First-principles data

With r2SCAN, we obtain for tetragonal Sr$_2$ZnGa$_3$Al$_4$ [P$\bar{4}$m2] a D$_{calc}$ of 4.417 g cm⁻³, an average nearest-neighbor distance of 2.750 Å, a lattice parameter a of 4.362 Å, a c of 11.02 Å and a ⟨d$_{NN}$⟩ (Sr site, 16-fold coordination) of 3.428 Å.
Calculations on hexagonal SrPtP [P6$_3$/mmc] with vdW-DF3-opt2 yield an average volume per atom of 21.8 Å^3/atom.
Calculations on tetragonal LaSc$_4$ [I4/mmm] (+2.4% uniaxial strain along [001], other dimensions held) with SevenNet-l3i5 (machine-learned potential) (remark: without LO-TO splitting) yield a highest optical phonon frequency at Γ of 162 1/cm.
With HISS, we obtain for Zr4V3CrGe4 [C2/m] (at 5 GPa) an average volume per atom of 15.9 Å^3/atom.
Calculations on monoclinic NaAuPbTe$_2$ [P2/c] with optB88-vdW yield a formation energy per atom of -0.51 eV atom⁻¹.
Calculations on rhombohedral SnGe$_3$SSe$_3$ [R3m] with r2SCAN (remark: doubtful: it relaxed to a cell whose proportions differ from the given one's by over 8%) yield a theoretical bandgap of 0.28 eV.
With HSE03+SOC, we obtain for cubic PtIn$_2$ [Fm$\bar{3}$m] (remark: without LO-TO splitting) a highest optical phonon frequency at Γ of 137 1/cm.
Calculations on hcp rhodium (at 4 GPa) with PBEsol (remark: doubtful) yield a ⟨v$_F$⟩ of 3.973 10⁵ m/s.
With r2SCAN, we obtain for rhombohedral Zr$_3$Nb$_3$Ir$_2$ [R32] (on the lattice of Ti3Nb3Ir2) a near-Fermi-level density of states (DOS, window half-width ≈ 0.2 eV) of 0.700 states/eV per atom.
Calculations on orthorhombic Cu$_2$HgGeS$_2$Te$_2$ [Fmm2] (+1.6% biaxial strain in the (010) plane, other dimensions held) with PBEsol (remark: without LO-TO splitting) yield a highest optical phonon frequency at Γ of 287 1/cm.
Calculations on orthorhombic MgMnPt$_2$ [Pmmm] (at 4.5 GPa) with LDA yield a magnetic moment per atom of 0.00 Bohr magnetons per atom.
Calculations on moganite (silica) (+1.5% biaxial strain in the (100) plane) with r2SCAN (remark: without LO-TO splitting) yield a highest optical phonon frequency at Γ of 1204 1/cm. In the lab, unstrained SiO2 (P42/mnm) shows a highest zone-centre phonon of 966.2 cm⁻¹ (Raman).
With r²SCAN+D3(BJ), we obtain for BiSb3SeTe5 [R3m] a formation energy per atom of -0.20 eV atom⁻¹.
Calculations on tetragonal Ag$_2$GaBSe$_4$ [I$\bar{4}$] with LDA yield an average volume per atom of 21.0 Å^3/atom.
Calculations on Pd3SnSe5 [R3] with SOGGA yield an average volume per atom of 19.3 Å^3/atom.
Calculations on orthorhombic ScInN$_2$ [Pmmm] with TASK yield a theoretical E$_g$^dir of 2.207 eV.